Computed values

crystal & symmetry & system & theory & result & measured \\
\hline
F2O6P2Ti & P-3m1 & 2D sheet, 1 layer & HISS & conduction band minimum below the vacuum level 4.83 eV & - \\
Si5Ta2Zr4 & C2/m & - & DFT-r2SCAN & ρ 6.621 g cm⁻³; mean nearest-neighbor separation 2.558 Å; lattice parameter a 6.505 Å; unit-cell parameter b 11.07 Å; c 6.466 Å; lattice angle β of the conventional cell 110.9 deg & - \\
MgVO3 & Cmcm & Cd substituting for V, 1 in 8 & r2SCAN+rVV10 & net spin magnetization integrated over the cell 5 μ_B; highest spin magnetic moment among all atomic sites 0.801 μ_B & - \\
wurtzite-derived Mg2N3P & - & Fe on the P site, 1 in 6 & DFT-r2SCAN & calculated widest DOS gap near the Fermi level EF 1.468 eV; calculated occupied-unoccupied gap 0.451 eV & undoped Mg2N3P (Cmc21): band gap 5.0 eV (powder, diffuse reflectance) \\